When Mn4MgSe5 (No. 63) is calculated with HSE06 hybrid DFT, the computed least direct gap is 2.48 eV.
When MoVF6 (No. 148) is calculated with r2SCAN+rVV10, the computed least direct gap is 0.72 eV.
We ran r2SCAN meta-GGA on Na2AgBiO4 (P2/c) and found that its computed least direct gap is 1.04 eV.
We ran HSE06 hybrid DFT on BeHF (No. 53) and found that its computed least direct gap is 7.34 eV.
We ran HSE06 hybrid DFT on La2(CN2)NCl (Cmmm) and found that its computed least direct gap is 3.43 eV.
When GdHO (R-3m) is calculated with r2SCAN meta-GGA, the computed least direct gap is 3.17 eV.
We ran HSE06 hybrid DFT on Fe2MnS4 (No. 121) and found that its computed least direct gap is 2.00 eV.
Experimentally, FeCl2(H2O)2 (monoclinic, C2/m) has a density of 2.39 g/cm³ (298 K). We ran HSE06+D3 on FeCl2·2H2O (Immm) and found that its computed least direct gap is 4.08 eV and its density is 2.56 g/cm³.
When ZnHg3Cl4 (No. 2) is calculated with HSE06 hybrid DFT, the computed least direct gap is 2.76 eV.
When Fe2Ca4O7 (No. 12) is calculated with r2SCAN+U, the computed least direct gap is 2.43 eV.
When CaH(BH4) (Pmn21) is calculated with HSE06 hybrid DFT, the computed least direct gap is 4.82 eV.
We ran HSE06 hybrid DFT on Ba2PdBr2 (P-3m1) and found that its computed least direct gap is 2.08 eV.
We ran HSE06 hybrid DFT on GaInTe5 (No. 82) and found that its computed least direct gap is 1.54 eV.
Measurements on WAlO4 (C2/m) find a density of 7.69 g/cm³ (single crystal). We ran r2SCANh on WAlO4 (No. 12) and found that its computed least direct gap is 2.21 eV and its density is 7.75 g/cm³.
We ran HSE06 hybrid DFT on AgLiF4 (No. 140) and found that its computed least direct gap is 3.18 eV.
When Ba3ZnTiN4 (P4/nmm) is calculated with r2SCAN meta-GGA, the computed least direct gap is 0.56 eV.
Experimentally, ZnLiAs (F-43m) has a band gap of 1.51 eV (300 K, optical absorption edge). We ran HSE06 hybrid DFT on half-Heusler ZnLiAs and found that its computed least direct gap is 1.66 eV.
When RuRhS3 (No. 155) is calculated with DFT (PBE), the computed least direct gap is 0.35 eV.
We ran r2SCAN+rVV10 on V4Se9Br4 (No. 129) and found that its computed least direct gap is 0.84 eV.
We ran r2SCAN meta-GGA on PbNa2P4O12 (No. 125) and found that its computed least direct gap is 5.64 eV.
Experimentally, SnAg2BaS4 (I222) has a band gap of 1.77 eV (powder, UV-Vis-NIR diffuse reflectance) and a density of 5.003 g/cm³ (orthorhombic, single crystal, X-ray density). When SnAg2BaS4 (No. 23) is calculated with HSEsol, the computed least direct gap is 1.84 eV, the computed band gap with spin-orbit coupling is 1.25 eV, the density is 5.10 g/cm³ and the energy above competing phases is -52 meV/atom.
We ran HSE06 hybrid DFT on AgMg2AlS4 (I-4) and found that its computed least direct gap is 3.54 eV.
When MoCrNa2S4 (No. 10) is calculated with HSE06 hybrid DFT, the computed least direct gap is 1.87 eV.
We ran HSE06 hybrid DFT on PdAgKI6 (No. 163) and found that its computed least direct gap is 0.54 eV.